Simulation summary

W3VSi2C6 [P3m1]
functional: PBEsol
N(E) within ~0.4 eV of E_F: 0.497 states/eV per atom

B3 SrTe
functional: HSE06
calculated band-gap energy: 3.56 eV
expt.: SrTe (Fm-3m): smallest direct gap = 3.6 eV (optical spectroscopy)

orthorhombic TeO2 [Fdd2, orthorhombic]
functional: Hartree-Fock
calculated band-gap energy: 11.68 eV
expt.: TeO2 (amorphous): optical gap = 3.79 eV (UV optical absorption)

cubic Al3Ru [Pm-3n, cubic]
functional: rVV10
N(E) within ~0.2 eV of E_F: 0.376 states/eV per atom

Pt4S2SeOTe4 [Cm]
functional: LDA
remark: doubtful: it includes the strain energy of another functional's geometry
ΔE_mix vs. P3m1 Pt2SSeTe2 and P3m1 Pt2SOTe2: 25.02 meV/atom

CsRbCaF4 [I4mm]
functional: HSE06
calculated band-gap energy: 8.08 eV

monoclinic BiCdSbF8 [Cm, monoclinic]
functional: PET-MAD-S 1.6+D3(BJ) (machine-learned potential)
B_0: 42 GPa

tetragonal MnLa2O4 [I4/mmm, tetragonal]
functional: PBEsol
N(E) within ~0.4 eV of E_F: 0.203 states/eV per atom
max. atomic spin moment m_s: 2.478 Bohr magnetons

orthorhombic WMn3B8 [Fmmm, orthorhombic]
functional: HISS
calculated band-gap energy: 0.00 eV

cubic NO2 [Im-3, cubic], at 3 gigapascals
functional: HSE06+D3
calculated band-gap energy: 4.49 eV

monoclinic BiY3O2S4 [Cm, monoclinic]
functional: LDA
remark: doubtful: it includes the strain energy of another functional's geometry
ΔH_f: -2.33 eV/atom

orthorhombic Pd2W [Immm, orthorhombic], biaxial ε_∥ = +3%, (001) plane
functional: HSEsol
atomic volume: 15.0 A^3/atom

hexagonal Zn5Y [P6/mmm, hexagonal]
functional: TM
ΔH_f: -0.32 eV/atom

orthorhombic Hg2ZnSSe2 [Cmc2_1, orthorhombic]
functional: PBEsol
remark: without LO-TO splitting
ω_max(Γ): 305 cm^-1

tetragonal LiNa2SbSe4 [I-4, tetragonal]
functional: PBEsol
remark: doubtful: it relaxed to a cell whose proportions differ from the given one's by over 8%; without LO-TO splitting
ω_max(Γ): 380 cm^-1

rhombohedral CrCu2Br6 [R-3, rhombohedral]
functional: LDA
N(E) within ~0.2 eV of E_F: 0.906 states/eV per atom
spin polarisation of the electronic states near the Fermi level: 69.37 %
max. atomic spin moment m_s: 2.743 Bohr magnetons